First-principles data

HSE06 run on Be2MgTe3 (Cc) finished: calculated min. direct gap = 3.11 eV, calculated band gap including spin-orbit coupling = 2.48 eV
r2SCAN run on SnCuSc (P63mc) finished: net magnetic moment μ = 0.00 μB per atom
r2SCAN run on Y2ZnCo2C12N12 (P1), no spin finished: mean atomic volume = 22.1 Å³/atom
r2SCAN run on Pt5GeP (P4/mmm) finished: formation enthalpy = -0.30 eV per atom
r2SCAN+rVV10 run on LuScO2 (R-3m) finished: G-modulus = 60 GPa, Young modulus = 158 GPa
the study of a defect in HSE06 (in r2SCAN's lattice) run on ZrHf7O16 (P-1), Mo_Zr defect finished: donor level below the CBM (HSE06) = 3.09 eV, defect acceptor charge transition level (CTL) relative to EV from the HSE06 hybrid functional = 3.85 eV, HSE06-calculated depth ΔE of the deepest defect level from the closer of Ec and Ev = 2.54 eV
r2SCAN+rVV10 run on PtNbTe5 (Cmcm) finished: ρ = 7.81 g/cc, energy relative to the most stable decomposition products = -2 meV atom⁻¹, cohesive energy per atom = 4.07 eV per atom, total DOS at the Fermi energy = 0.21 per eV per atom
r2SCAN run on B20 MnSi (P213) finished: mean atomic volume = 11.8 Å³/atom [expt.: volume = 11.84 Å³/atom (diffraction)]
HSE06 run on TaAsO4 (Pnna) finished: minimum vertical separation between the two lowest conduction bands near the CBM (HSE06, up to 5 eV) = 0.00 eV
r2SCAN run on NbMgLa2O6 (P21/c) finished: G-modulus = 70 GPa, Young modulus = 183 GPa
r2SCAN+U run on NpCs2O4 (I4/mmm) finished: highest magnetic moment on any atom = 0.95 μ_B, magnetization = 0.00 T, energy by which FM order is favored over the best competing order = -13 meV per magnetic atom
r2SCAN run on Ga5Pt3Na2 (Ibam) finished: net magnetic moment μ = 0.00 μB per atom